Computed values

TeAsBr (space group P3m1) | SCAN+rVV10 | calculated band gap 1.08 eV
Mn4HgO5 (space group I4/m), spins ferromagnetic | r²SCAN | calculated band gap 0.00 eV
YZnGa (space group Imm2), -2% uniaxial strain parallel to [001] | r²SCAN | calculated band gap 0.00 eV
chalcopyrite CuInTe2, -0.75% uniaxial strain parallel to [001] | HSE | calculated band gap 1.04 eV [experiment: unstrained CuInTe2 (I-42d): band gap = 0.95 eV]
SrO (space group Pm-3m), under an applied pressure of 5 GPa | r2SCANh | calculated band gap 4.09 eV [experiment: SrO (Fm-3m) at ambient pressure: band gap = 5.7 eV]
ScPt3Ge (space group P4mm), on the lattice of YPt3Ge | r2SCAN-L | calculated band gap 0.00 eV
Pb3SnS4 (space group P4/mmm), P4/mmm atomic arrangement | BLYP (remark: doubtful: the gap is so narrow that the bands may be crossed or inverted) | calculated band gap 0.07 eV
NbPt3S3Se5 (space group P3m1) | vdW-DF3-opt2 | calculated band gap 0.00 eV